Simulation summary

crystal, space group, system, theory, remark, result, experiment
MnCo4Al5, R-3m, neutral Mn vacancy, r2SCAN, -, vacancy-induced change in total magnetic moment 0.01 μ_B, -
Sc12Co4IrSn, Immm, -, r2SCAN, -, cell volume per atom 19 A^3/atom, -
Y6N5, C2/m, -, r2SCAN, -, ρ 5.61 g/cm3; energy above the convex hull of competing phases 10 meV atom⁻¹; cohesive energy per atom 6.20 eV/atom; electronic density of states at the Fermi level N(EF) 0.19 per eV per atom, -
CaPdTl2, Cmcm, -, r2SCAN, -, net magnetic moment μ 0.0 μB/atom, -
cubic antiperovskite Ca3SbN, -, -, HSE06, -, calculated smallest valence-to-conduction band separation at the same k-point 1.10 eV; calculated band gap including spin-orbit coupling 0.97 eV, -
Ti3Cr2Tc2, R-3m, -, r2SCAN, -, ρ 7.17 g/cm3; energy above the convex hull of competing phases 39 meV atom⁻¹; cohesive energy per atom 5.08 eV/atom; electronic density of states at the Fermi level N(EF) 0.86 per eV per atom, -
Mn4Co4Rh4SnSb3, P4/mmm, -, r2SCAN, -, maximum local magnetic moment 3.98 μ_B; volume magnetization μ0M 1.16 T; absolute value of the spin polarization at EF 96 %; energy of the lowest non-ferromagnetic order relative to the ferromagnetic state 51 meV per magnetic atom, -
Sr10AgO2(PO4)6, P-3, -, r2SCAN, the magnetic order is undecided, maximum local magnetic moment 0.34 μ_B; volume magnetization μ0M 0.02 T; energy of the lowest non-ferromagnetic order relative to the ferromagnetic state 0.0 meV per magnetic atom, -
ZnSn3O7, P-1, -, HSE06, -, net magnetic moment μ 0.0 μB/atom, -
TaIrSi, Pnma, -, r2SCAN, -, formation energy from the elements -0.9 eV/atom, -
Rh4GaGeAs2, P1, -, r²SCAN+rVV10, -, ρ 9.67 g/cm3; energy above the convex hull of competing phases 174 meV atom⁻¹; cohesive energy per atom 5.02 eV/atom; electronic density of states at the Fermi level N(EF) 0.39 per eV per atom, -
Nb2Mo3O14, Imm2, -, r²SCAN+rVV10, -, ρ 4.61 g/cm3; energy above the convex hull of competing phases 34 meV atom⁻¹; cohesive energy per atom 6.13 eV/atom, -
Dy2O3, R-3m, non-spin-polarized, r2SCAN, -, ρ 9.16 g/cm3, "Dy2O3 (bcc, Ia-3): density 8.15 g/cm³"
Sr3YbO4, Pm-3m, -, r2SCAN, -, net magnetic moment μ 0.0 μB/atom, -
TaPt2, Cmcm, -, r2SCAN, -, cell volume per atom 16 A^3/atom, volume 15.90 Å³/atom (diffraction)
TbZr2Te4, C2/m, -, r2SCAN, 4f moments left out, net magnetic moment μ 0.0 μB/atom, -